DFT results

Q: What does DFT (r2SCAN) give for Pd2Pt5Ag in Pbam?
A: The volume is 15.4 Å³/atom.

Q: What does DFT (r2SCAN) give for barium vanadium sulfide in Cc?
A: The volume is 23.7 Å³/atom.
When BaVS3 (P63/mmc) is measured, the volume is 22.06 Å³/atom (diffraction).

Task: estimate the DFT (r2SCAN) result for Mg3Ag4Ga2 in C2/m.
Answer: volume 17.9 Å³/atom

Q: What does r²SCAN+U give for CrV3O9 in C2/c?
A: The volume is 15.0 Å³/atom.

Task: estimate the r²SCAN+rVV10 result for Cs2Rb3KH6 in C2/m.
Answer: volume 27.3 Å³/atom

Q: What does r²SCAN+rVV10 give for RbHg2AuCl8 in P-1?
A: The volume is 29.6 Å³/atom.

Task: estimate the DFT (r2SCAN) result for La4YN5 in I4.
Answer: volume 18.0 Å³/atom

Q: What does r²SCAN+rVV10 give for Cs3InSe3 in C2/m?
A: The volume is 40.6 Å³/atom.

Q: What does DFT (r2SCAN) give for Ca2IrIn3 in P6_3/mmc?
A: The volume is 23.1 Å³/atom.

Q: What does DFT (r2SCAN) give for Rb2CaP2O6 in R-3m?
A: The volume is 15.6 Å³/atom.

Q: What does DFT (r2SCAN) give for ScCrNi4 in F-43m?
A: The volume is 12.8 Å³/atom.

Task: estimate the DFT (r2SCAN) result for titanium pyroarsenate in P2_1/c.
Answer: volume 13.7 Å³/atom
When TiAs2O7 (P21/c) is measured, the volume is 13.49 Å³/atom (298 K, diffraction).

Task: estimate the DFT (r2SCAN) result for VPd4Pt in P2/m.
Answer: volume 14.8 Å³/atom

Q: What does DFT (r2SCAN) give for SrLa3Pt8 in R3m?
A: The volume is 19.9 Å³/atom.

Q: What does DFT (r2SCAN) give for LiH2C5O4 in P-1?
A: The volume is 10.5 Å³/atom.
Measurements on it find a volume of 10.37 Å³/atom (150 K, diffraction).

Task: estimate the DFT (r2SCAN) result for HfPd9Bi2 in P4/mmm.
Answer: volume 16.8 Å³/atom

Q: What does r²SCAN+rVV10 give for Rb2NaGaI4 in P2/m?
A: The volume is 40.9 Å³/atom.

Task: estimate the DFT (r2SCAN) result for Na2Cu2S3 in C2/m.
Answer: volume 18.0 Å³/atom

Q: What does r²SCAN+U give for NiSn2F6 in C2/c?
A: The volume is 15.9 Å³/atom.

Q: What does r²SCAN+rVV10 give for ZrGeCl6 in C2/m?
A: The volume is 26.1 Å³/atom.

Q: What does DFT (r2SCAN) give for In12GaBi3 in P4/mmm?
A: The volume is 27.4 Å³/atom.

Q: What does r²SCAN+rVV10 give for RbPd2Se3 in R-3m?
A: The volume is 25.9 Å³/atom.

Task: estimate the DFT (r2SCAN) result for DyNiIn in P-62m.
Answer: volume 19.8 Å³/atom

Q: What does r²SCAN+rVV10 give for RbPbInCl4 in I4mm?
A: The volume is 35.8 Å³/atom.